SnAu2CO (Amm2) by PBEsol (remark: doubtful) -> D(E) averaged from about 0.2 eV below to about 0.2 eV above EF 0.311 states/eV per atom
NiCo3RuSi10 (Cm), at 8 GPa by PBEsol (remark: doubtful: the cells may differ in a second way, such as a distortion that only some of them made, so their differences needn't come from the stated change) -> D(E) averaged from about 0.4 eV below to about 0.4 eV above EF 0.281 states/eV per atom
CaBr2 (Pnnm), on the lattice of CaCl2 by PBEsol (remark: without LO-TO splitting) -> maximum zone-center phonon frequency (no LO-TO splitting) 250 cm⁻¹
Al3N2Sb (P3m1) by LDA+SOC -> D(E) averaged from about 0.2 eV below to about 0.2 eV above EF 0.202 states/eV per atom
AuInS (Pma2) by r²SCAN+rVV10 (remark: doubtful: it relaxed to a cell whose proportions differ from the given one's by over 8%) -> cell volume per atom 25.2 Å^3/atom
Na2ZnSi2O6 (Fdd2), +2.25% uniaxial strain along [010] by PET-OMat-S+D3(BJ) (machine-learned potential) -> cell volume per atom 12.9 Å^3/atom; vs experiment: unstrained Na2ZnSi2O6 (Fdd2): volume = 12.87 Å³/atom (diffraction)
Ru3Ir (Pmm2), +4.5% biaxial strain in the (001) plane by PBE -> distance from Ir to its farthest first-shell neighbor 2.851 Å, lattice strain Δd/d0 of the (001) planes -2.536 %
RuCo3Si8 (R-3m), at 8 GPa by r2SCAN -> volume change -3.691 %